{"formula": "gallium antimonide-I(110) surface", "case": "d_slab = 8.8 Å", "xc": "DFT (PBE)", "electron affinity χ [eV]": 4.02, "experiment": "electron affinity = 4.06 eV (single crystal, (110) face, photoelectric threshold minus gap)"}
{"formula": "Ge4 S3 Se5(100) surface", "sg": "C2, No. 5", "case": "d_slab = 10.2 Å", "xc": "PBE0@PBE", "electron affinity χ [eV]": 3.78}
{"formula": "pyrite-type CdSe2(001) surface", "sg": "Pa-3, No. 205", "case": "d_slab = 10.1 Å", "xc": "PBE0@PBE", "electron affinity χ [eV]": 3.78}
{"formula": "Cd1 S4 Zn3", "case": "thin (11-20)-oriented layer, with a thickness of about 8 Å, orientation given in the ordered crystal's own axes", "xc": "r2SCAN meta-GGA", "electron affinity χ [eV]": 3.67}
{"formula": "As1 Ga2 N1(11-20) surface", "sg": "P3m1, No. 156", "case": "d_slab = 3.6 Å", "xc": "PBEsol+D3(BJ)", "electron affinity χ [eV]": 3.19}
{"formula": "monoclinic indium monoselenide", "case": "two-dimensional crystal, 4L", "xc": "PBE+D3(BJ)", "electron affinity χ [eV]": 4.19, "experiment": "InSe (layered, R3m): electron affinity = 4.45 eV (few layers)"}
{"formula": "Al1 In1 N2(11-20) surface", "sg": "P3m1, No. 156", "case": "d_slab = 5.0 Å", "xc": "DFT (PBE)", "electron affinity χ [eV]": 4.44}
{"formula": "3C-SiC", "sg": "F-43m", "case": "(110) surface, 12.4 Å film, hydrogen-capped", "xc": "HSE06@PBE", "electron affinity χ [eV]": 2.91}
{"formula": "zinc-blende GaN", "sg": "F-43m", "case": "(110) surface, 9.5 Å film", "xc": "PBE0@PBE", "electron affinity χ [eV]": 3.49, "experiment": "GaN (P63mc): electron affinity = 4.1 eV"}
{"formula": "zinc-blende HgSe", "sg": "F-43m", "case": "(110) surface, 8.9 Å film", "xc": "HSE06 hybrid DFT", "electron affinity χ [eV]": 4.60}
{"formula": "Pb4 Se5 Sn1(100) surface", "sg": "I4/mmm, No. 139", "case": "d_slab = 8.5 Å", "xc": "DFT (PBE)", "electron affinity χ [eV]": 3.53}
{"formula": "Sn2GeSSe5", "case": "sheet", "xc": "DFT (PBEsol)", "remark": "doubtful", "electron affinity χ [eV]": 5.49}
{"formula": "Ba1 Cl2 F2 Sr1(110) surface", "sg": "Imma, No. 74", "case": "d_slab = 8.6 Å", "xc": "PBE+D4", "electron affinity χ [eV]": 1.34}
{"formula": "cubic silver oxide(111) surface", "case": "d_slab = 5.4 Å", "xc": "DFT (PBEsol)", "electron affinity χ [eV]": 4.68}
{"formula": "In2AlSb3", "sg": "I-4m2", "case": "(100) surface, 4.6 Å film", "xc": "PBEsol+D3(BJ)", "electron affinity χ [eV]": 3.64}
{"formula": "Bi1 Sb1 Se3", "sg": "R3m, No. 160", "case": "two-dimensional crystal, 2L", "xc": "HSEsol", "remark": "doubtful", "electron affinity χ [eV]": 5.02}
{"formula": "In2AlP2As", "sg": "Imm2", "case": "(010) surface, 12.4 Å film", "xc": "DFT (PBE)", "electron affinity χ [eV]": 3.97}
{"formula": "lutetium tantalate(010) surface", "sg": "Pc, No. 7", "case": "d_slab = 10.2 Å", "xc": "DFT (PBE)", "electron affinity χ [eV]": 2.43}
{"formula": "alpha-cristobalite germanium dioxide(001) surface", "case": "d_slab = 10.8 Å", "xc": "vdW-DF", "electron affinity χ [eV]": 5.72}
{"formula": "Cd5S2Se2Te", "sg": "I-4m2", "case": "(100) surface, 8.6 Å film", "xc": "r2SCAN meta-GGA", "electron affinity χ [eV]": 4.12}
{"formula": "Mg2Zn3S5", "sg": "R3m", "case": "(11-20) surface, 7.7 Å film", "xc": "HSEsol", "electron affinity χ [eV]": 3.03}
{"formula": "niobium oxide diiodide", "sg": "C2, No. 5", "case": "two-dimensional crystal, thickness 1 layer", "xc": "DFT-LDA", "remark": "doubtful", "electron affinity χ [eV]": 4.59}
{"formula": "Ge1 N2 Sn1(010) surface", "sg": "Ima2, No. 46", "case": "d_slab = 11.5 Å", "xc": "DFT-LDA", "electron affinity χ [eV]": 4.03}
{"formula": "germanium selenide", "case": "substitutional lead impurity at the germanium site in a sheet, 1/16 substitution", "xc": "revPBE", "remark": "doubtful", "electron affinity χ [eV]": 3.07}